Calculated properties

ZnSnBi2 in R3m, No. 160
functional: PET-OMat-S (machine-learned potential)
remark: without LO-TO splitting
top zone-centre optical mode: 162 cm^-1

In3Al2As2Sb3 (100) surface in Imm2, No. 44, film 6.7 angstroms in thickness
functional: DFT (PBE)
IP: 4.71 eV

Si2GeC in P-4m2, No. 115
functional: GFN1-xTB (tight binding)
cell volume per atom: 16.3 Å³ per atom

GeSiN2O in Cm, No. 8, neutral O vacancy (next to 2 Ge), supercell size: 30 atoms
functional: HSE06@PBE
calculated largest E_g near the Fermi energy: 4.706 eV
calculated energy gap between occupied and unoccupied states: 4.706 eV

fluorite cadmium fluoride (110) surface, film 9.5 angstroms in thickness
functional: r2SCAN+D3(BJ)
calculated direct gap E_g,dir: 3.828 eV
expt.: bulk CdF2 (Fm-3m): smallest direct gap 8.4 eV

ZrTi3Te4P2, neutral Ti vacancy (site 3 of 3) in a sheet, 20-atom supercell, elemental reference states
functional: PET-MAD-S 1.6 (machine-learned potential)
energy of formation: 3.71 eV

In2Ga2SSe3 in Cm, No. 8, nanosheet, number of layers: 1
functional: r2SCAN meta-GGA
direction-averaged hole mass m_h (harmonic mean): 3.659 m_0

InGaS3 in Cm, No. 8
functional: DFT (PBE)
cell length a: 16.08 Å
cell parameter along the b axis: 3.810 Å
lattice parameter c: 7.381 Å
calculated density: 4.220 g cm⁻³
avg. NN distance r_NN: 2.431 Å
conventional-cell β: 102.2 °

InGaAl2O6 in R3, No. 146, neutral Al vacancy (site 1 of 2), 40-atom supercell, elemental reference states
functional: DFT (PBEsol)
energy of formation: 12.12 eV

In2PAs (100) surface in Pmn21, No. 31, film 6.4 angstroms in thickness
functional: WC
IP: 5.07 eV

V4Co2Ni2Si3Ge in Fmm2, No. 42
functional: DFT (PBE)
remark: doubtful
DOS near E_F (about ±0.4 eV): 0.714 states/eV per atom
spin polarization near the Fermi level: 48.42 %

Pb2SeS, nanosheet
functional: r2SCAN meta-GGA
IP: 4.62 eV

In3GaAlP5 in R3m, No. 160
functional: DFT (PBEsol)
lowest zone-centre optic mode frequency (negative when imaginary): 41.53 cm^-1

orthorhombic tridymite (silica) in C2221, No. 20, (110) facet, film 13.1 angstroms in thickness
functional: DFT (PBE)
surface energy σ: 1.72 J/m²
expt.: SiO2 (amorphous): mean surface energy 0.27 J/m² (surface enthalpy)

PtCu2Al2 (001) surface in C2/m, No. 12, film 13.4 angstroms in thickness
functional: DFT (PBEsol)
DOS near E_F (about ±0.2 eV): 0.294 states/eV per atom

O3-NaCoO2 in R-3m
functional: revPBE
calculated bandgap: 0.81 eV